First-principles data

| crystal | symmetry | system | method | remark | calculated E_gap [eV] | experimental value |
|---|---|---|---|---|---|---|
| tetragonal SrCaBr4 | P4/nmm | - | HSE06@PBE | - | 4.2 | - |
| hexagonal WMoTe4 | P-6m2 | - | GW (G0W0@PBE) | - | 1.1 | - |
| ilmenite-type MgGeO3 | - | - | DFT-LDA | - | 3.8 | MgGeO3 (Pbca): optical gap = 5.68 eV (polycrystal, 295 K, diffuse reflectance) |
| triclinic Hf2Sn2SeS7 | P1 | +0.5% biaxial strain in the (001) plane | HSE06@PBE | doubtful: the step to a band edge, which was taken from another method's bands, may not hold here | 0.6 | - |
| monoclinic HfWGe2Si2 | C2 | - | rSCAN | - | 0.0 | - |
| tetragonal CrHfCN | P4/mmm | - | HSE06 hybrid DFT | - | 0.0 | - |
| tetragonal Pb2TiMnO6 | P4/mmm | +2% biaxial strain in the (001) plane, other dimensions held | DFT (PBE) | - | 0.0 | - |
| ZrTiSe4 | - | isolated sheet | rSCAN | - | 0.0 | - |
| monoclinic Ga3AlB2N6 | Cm | at 2.5 GPa | HSE06@PBE | - | 4.2 | - |
| hexagonal Ti2V2AlN3 | P6_3mc | - | DFT-LDA | - | 0.0 | - |
| rhombohedral In2GaAlO6 | R3 | - | GW (G0W0@PBEsol) | - | 3.7 | - |
| WMoSe2Te2 | - | isolated sheet | r2SCAN meta-GGA | - | 0.0 | - |